Calculated properties

Compound  Space group  System  Theory  Cell volume per atom [Å3/atom]  observed
hexagonal ordered Ni3Zn0.5Cd0.5  P-6m2, No. 187  -  PET-OMat-S (machine-learned potential)  12.2  -
monoclinic Hf4Zn2Sn5  P2/m, No. 10  -  PBEsol  20.6  -
RhAlCu2  Pmm2  -  r²SCAN  12.8  -
Cu2CdGeSe2Te2  P1  P1 order with 67% unlike pairs  PET-MAD-S 1.6 (machine-learned potential)  25.9  -
Pd6CuAuIn2  P-1  -  r²SCAN  15.8  -
tetragonal Ba2ScN4  I4/mmm, No. 139  -  SevenNet-l3i5 (machine-learned potential)  19.2  -
trigonal Rb2NaMnH6  P-3m1, No. 164  -  BEEF-vdW  18.1  -
NbSTe  Imma  -  MACE-MPA-0 (machine-learned potential)  23.3  -
Sc2Co2Al  Immm  -  r²SCAN  15.7  -
rhombohedral In2Al2As3Sb  R3m, No. 160  -  r²SCAN  27.1  -
tetragonal NOClF4  I4cm, No. 108  pressurized to 0.5 GPa  HSE06+D3  14.0  -
cubic CsBaHgBi  F-43m, No. 216  -  HSE06  42.0  -
Ta3Co7NiAl  P3m1  -  PET-OMat-S (machine-learned potential)  12.5  -
rocksalt cerium nitride  -  -0.5% biaxial strain parallel to (111)  r²SCAN  15.9  unstrained CeN (Fm-3m): volume = 15.73 Å³/atom (diffraction)
tetragonal indium nitride  P42/mnm, No. 136  -  HSE06  16.2  InN (P63mc): volume = 15.39 Å³/atom (diffraction)
NbMoCo  Cm  -  PBEsol  14.4  -
trigonal Ga5B3N7P  P3m1, No. 156  -  rVV10  10.9  -
hexagonal Y2HfTiZn12  P-6m2, No. 187  -  PBEsol  16.2  -
LaAuSe  P4/nmm  -  r²SCAN  28.7  -
K2NiF4-type calcium orthogermanate  I4/mmm, No. 139  +0.75% biaxial strain parallel to (001)  revTPSS  11.9  unstrained Ca2GeO4 (Pnma): volume = 14.46 Å³/atom (295 K, diffraction)
rhombohedral BeCd6Se5Te2  R3m, No. 160  -  HSE06  28.9  -
trigonal In4Ga2Te3Se3  P3m1, No. 156  +2.4% biaxial strain parallel to (0001)  rev-vdW-DF2  32.0  -
Pd2Se3  Cmcm  -  r²SCAN+rVV10  22.8  -
hexagonal Au2Bi3  P63/mmc, No. 194  -  PET-OMat-S (machine-learned potential)  28.0  -
Sr6CSeCl6  P4/mmm  -  SevenNet-0 (machine-learned potential)  30.2  -
tetragonal AgCd5  I4/mcm, No. 140  -  r²SCAN  22.0  -
tetragonal Ta4AlW5  P4/mmm, No. 123  -1.2% biaxial strain parallel to (100)  r²SCAN  16.3  -
orthorhombic Y4Sb3S  Pmm2, No. 25  +1% biaxial strain parallel to (100)  MACE-MPA-0 (machine-learned potential)  29.4  -
monoclinic Ta2Pd4Au3  C2/m, No. 12  -  r²SCAN  16.0  -
rhombohedral Y5C  R-3m, No. 166  -1.2% strain applied along the [1-100] axis  MACE-MPA-0 (machine-learned potential)  27.6  -
Heusler FeCo2Ga  -  pressurized to 1.5 GPa  PBEsol  11.3  FeCo2Ga (Fm-3m) at ambient pressure: volume = 11.80 Å³/atom (diffraction)
Ti2Ru7  Fmmm  -  r²SCAN+rVV10  14.4  -